## Ba2YNbO6 (Fm-3m), +1.5% biaxial strain in the (001) plane
GW (G0W0@PBE) results
calculated E_gap: 4.38 eV
measured: unstrained Ba2YNbO6 (Fm-3m): band gap = 3.8 eV (powder, diffuse reflectance)